MnCu₄Zn₅ (space group P4/mmm, tetragonal) by GGA-PBEsol -> magnetic moment 0.27 Bohr magnetons per atom
Li8TiSnO8 (space group Amm2) by mBJ (remark: doubtful) -> mh* (harmonic average over directions) 2.181 m_e
Cu3CaTe4 (space group P-43m) by SevenNet-l3i5 (machine-learned potential) -> E_form -0.24 eV atom⁻¹
C24H10F24N10Rh2 (space group P-1) by LDA (remark: doubtful: it includes the strain energy of another functional's geometry) -> E_form -0.87 eV atom⁻¹
Ba₂AgB₂O₆ (space group C2/m, monoclinic) by SevenNet-l3i5 (machine-learned potential) (remark: without LO-TO splitting) -> highest Γ-point phonon frequency 1221 cm-1
tin(II) oxide (space group Pca2₁, orthorhombic) by DSH -> computed energy gap 2.45 eV; vs observed: SnO (P4/nmm): band gap = 0.7 eV (indirect, optical absorption)
In₄Ga₂P₅As (space group P3m1, trigonal) by GFN1-xTB (tight binding) -> second-order elastic constant C44 24.67 GPa, ν_VRH 0.322, hardness (Vickers, empirical estimate) 4.072 GPa, vL (polycrystal) 4.729 km s⁻¹, S-wave velocity of the polycrystalline material 2.425 km s⁻¹, ΘD (elastic) 276.6 K
Sc2Bi2Sb2Te9 (space group Cm), at 1 GPa by HSE06+D3(BJ) -> computed lowest direct bandgap 1.083 eV
TaCr2BC (space group Pmc21), on the lattice of TaMo2BC by GGA-PBEsol -> mean distance to the closest neighbouring atom 2.013 Å, mean distance d_avg of the 6 nearest atoms from the Cr site 2.276 Å
InAlWO6 (space group P-31c), -2.4% biaxial strain in the (11-20) plane by HSE -> computed energy gap 4.08 eV
CoNi (space group Pm-3m, cubic) by GGA-PBEsol -> magnetic moment 1.16 Bohr magnetons per atom; vs observed: Co0.5Ni0.5 (alloy, Fm-3m): saturation moment per atom = 1.14 μB
Mg₂Hf₂Mn (space group I4/mmm, tetragonal) by PET-OMat-S (machine-learned potential) -> lowest zone-center optical phonon frequency (negative if imaginary) 51.82 cm-1
MgY2Ni4Si3 (space group P-4m2) by r²SCAN -> average volume per atom 15.4 A^3/atom
Cu4Sb4Se3STe4 (space group Pm) by optB88-vdW -> computed lowest direct bandgap 0.413 eV
Hf₃ZrO₈ (space group R-3m, rhombohedral), P = 15 GPa by r2SCAN+rVV10 -> mh* (harmonic average over directions) 0.702 m_e
SrCd₅ (space group F-43m, cubic) by MS-PBEl -> average volume per atom 25.4 A^3/atom
elemental selenium (space group C222₁, orthorhombic) by GW (G₀W₀@r2SCAN) -> computed lowest direct bandgap 2.095 eV; vs observed: Se (P3221): smallest direct gap = 1.95 eV (at an unstated temperature)
C₁₀H₆F₆N₂O₂ (space group P-1, triclinic), P = 4 GPa by HSE06+D3(BJ) -> computed energy gap 3.84 eV
zinc(II) chloride, atomically thin sheet, strained +1.5% along both in-plane axes by LDA -> conduction band minimum below the vacuum level 3.30 eV
Sr2HfMoO6 (space group Fm-3m) by rMS-RPBEl -> average volume per atom 13.5 A^3/atom
In₄AlPBi₄ (space group Imm2, orthorhombic) by SCAN+rVV10 -> N(E) within ~0.2 eV of EF 0.078 states/eV per atom
SrLaPt₂P₂ (space group P-3m1, trigonal), +1% (0001) biaxial strain by rev-vdW-DF2 -> N(E) within ~0.2 eV of EF 0.222 states/eV per atom
Ag₂HgSiSeTe₃ (space group Cm, monoclinic) by revPBE0 -> computed energy gap 1.46 eV
MgAl₂SiO₆ (space group R-3, rhombohedral) by GGA-PBEsol -> ΘD (elastic) 956.5 K